Sr4ZrPb3O12 [P-1] by SevenNet-0 (machine-learned potential) -> atomic volume 15.1 Å³/atom
potassium aurate [Cmcm, orthorhombic], biaxially strained by +0.75% in the (001) plane by PBEsol -> E_strain 0.420 meV per atom, average of the two in-plane principal stresses (tension taken as positive) 0.464 GPa
BePb3S4 [C2/m] by PBEsol -> polycrystalline transverse sound velocity 1.650 km/s, Debye temperature (elastic) 187.3 K
WB4 [P63/mmc] by r2SCAN -> bulk modulus B0 306 GPa [experiment: WB4 (hexagonal hP10, P63/mmc): bulk modulus = 262.5 GPa (single crystal, 295 K, single-crystal X-ray diffraction under pressure to 54 GPa)]
LaCu2Ga2 [I4/mmm] by PBEsol -> theoretical band gap 0.00 eV
PbGe3 [R3m, rhombohedral] by PET-MAD-S 1.6 (machine-learned potential) -> atomic volume 27.6 Å³/atom
Ge5S2Se3 [I4/mmm, tetragonal] by PET-MAD-S 1.6 (machine-learned potential) (remark: without LO-TO splitting) -> top zone-centre optical mode 213 1/cm
SrPtCu [P-6m2] by vdW-DF-C09 -> atomic volume 21.9 Å³/atom
ZnCd5Se6 [P31m, trigonal] by DD-r²SCANH -> theoretical band gap 2.06 eV
Ti3MoRu2 [Cmmm] by optB88-vdW (remark: doubtful: it includes the strain energy of another functional's geometry) -> formation enthalpy -0.55 eV per atom
MgGa2Se3Te [P1], +1.5% uniaxial strain along [010] by SevenNet-0+D3(BJ) (machine-learned potential) -> E_strain 0.504 meV per atom, axial stress under uniaxial loading (tensile positive) 0.420 GPa
CuSb2 [Pnnm, orthorhombic] by r²SCAN+SOC -> atomic volume 23.1 Å³/atom